DFT results

DFT (PBEsol) predicts that Hf3ZrC2 (space group R-3m) has a volume per atom of 16.2 Å³ per atom.
DFT (PBEsol) gives HfSn3O8 (space group P2) (at 3 GPa) a volume per atom of 11.8 Å³ per atom.
rev-vdW-DF2 gives ZrSn<sub>3</sub>S<sub>7</sub>Te (space group No. 156) a volume per atom of 23.9 Å³ per atom.
PET-OMat-S (machine-learned potential) predicts that the manganese gallium silicide Mn<sub>2</sub>Ga<sub>2</sub>Si (space group No. 164) has a volume per atom of 14.5 Å³ per atom.
DFT (PBEsol) predicts that SSeSn<sub>2</sub>Te<sub>2</sub>Zn<sub>2</sub> (space group R3m) has a volume per atom of 23.6 Å³ per atom.
r2SCAN meta-GGA gives Gd4PtHg2Ga (space group Pmmm) (-2.25% uniaxial strain along [010]) a volume per atom of 24.1 Å³ per atom.
HSE12+SOC predicts that IrS2 (space group Pa-3) has a volume per atom of 15.2 Å³ per atom. As measured, IrS2 (Pnma) has a volume of 16.54 Å³/atom (diffraction).
MACE-MPA-0 (machine-learned potential) predicts that Mg<sub>2</sub>NiCu intermetallic (space group No. 225) has a volume per atom of 15.0 Å³ per atom.
rVV10 gives PtTaNbTe6 (space group Cm) a volume per atom of 28.4 Å³ per atom.
DFT (PBEsol) predicts that MoWB4 (space group R3m) has a volume per atom of 9.0 Å³ per atom.
HSE06 hybrid DFT gives As2O2Te (space group I4/mmm) a volume per atom of 15.5 Å³ per atom.
CHGNet 0.3.0 (machine-learned potential) predicts that V3Nb3Ge2Si (space group P-62m) (at 20 GPa) has a volume per atom of 14.1 Å³ per atom.
HSE06 hybrid DFT gives stannite-type CZGS a volume per atom of 18.8 Å³ per atom.
r2SCAN meta-GGA predicts that the calcium aluminum antimonide CaAl<sub>2</sub>Sb<sub>2</sub> (space group No. 166) has a volume per atom of 28.6 Å³ per atom.
HSE06+D3(BJ) predicts that 2H-TaS2 (space group P63/mmc) (-0.5% biaxial strain in the (0001) plane) has a volume per atom of 17.8 Å³ per atom. Experiment gives unstrained TaS2 (P63/mmc) a volume of 19.18 Å³/atom (diffraction).
DFT (PBEsol) predicts that Cr<sub>3</sub>Al<sub>4</sub>In<sub>4</sub> intermetallic (space group No. 8) (remark: not the ground state) has a volume per atom of 16.8 Å³ per atom.
r2SCAN meta-GGA predicts that MgCuZn2O4 (space group I-42m) (at 2 GPa) has a volume per atom of 11.6 Å³ per atom.
HSE06 hybrid DFT predicts that Mg<sub>5</sub>MnPt<sub>6</sub> intermetallic (space group No. 71) (remark: not the ground state) has a volume per atom of 15.4 Å³ per atom.
DFT (PBEsol) predicts that Zn4CuCaBaGe3 (space group P-4m2) (+3% biaxial strain in the (001) plane) has a volume per atom of 19.8 Å³ per atom.
PET-OMat-S (machine-learned potential) predicts that Au3Cu4Si (space group P4/mmm) has a volume per atom of 14.4 Å³ per atom.
BLYP gives Ti<sub>3</sub>WCu<sub>2</sub> intermetallic (space group No. 123) a volume per atom of 15.7 Å³ per atom.
r2SCAN meta-GGA predicts that the niobium tantalum vanadium carbide NbTa<sub>2</sub>VC<sub>3</sub> (space group No. 160) has a volume per atom of 11.8 Å³ per atom.
HSE06 hybrid DFT gives Ta<sub>2</sub>Ru intermetallic (space group No. 12) a volume per atom of 16.5 Å³ per atom.
DFT (PBEsol) predicts that HfCuPb intermetallic (space group No. 62) (biaxial ε<sub>∥</sub> = +2%, (100) plane) has a volume per atom of 19.4 Å³ per atom.
WC predicts that B2 IrAl has a volume per atom of 13.5 Å³ per atom.
BEEF-vdW gives MgHgSeTe (space group No. 156) a volume per atom of 33.0 Å³ per atom.
r²SCAN+rVV10 gives IrSi4O10 (space group P4/ncc) a volume per atom of 13.6 Å³ per atom.
DFT (PBEsol) gives CePt intermetallic (space group No. 221) a volume per atom of 21.5 Å³ per atom. In the lab, CePt (Cmcm) shows a volume of 23.78 Å³/atom (diffraction).
SevenNet-0+D3(BJ) (machine-learned potential) predicts that C<sub>4</sub>H<sub>16</sub>B<sub>5</sub>NO<sub>11</sub> (space group No. 1) (biaxial ε<sub>∥</sub> = +0.75%, (001) plane) has a volume per atom of 9.4 Å³ per atom. In experiments on unstrained C4H16B5NO11 (P1), the volume is 9.50 Å³/atom (120 K, diffraction).
DFT (PBEsol) predicts that the zirconium titanium carbide Zr<sub>2</sub>Ti<sub>2</sub>C<sub>3</sub> (space group No. 12) has a volume per atom of 13.1 Å³ per atom.
r2SCAN meta-GGA gives Bi<sub>2</sub>Si<sub>3</sub>O<sub>9</sub> (space group No. 176) (pressure: 8 GPa) a volume per atom of 12.5 Å³ per atom.
r2SCAN meta-GGA predicts that the potassium calcium tantalum oxide KCaTa<sub>2</sub>O<sub>6</sub> (space group No. 65) has a volume per atom of 12.7 Å³ per atom.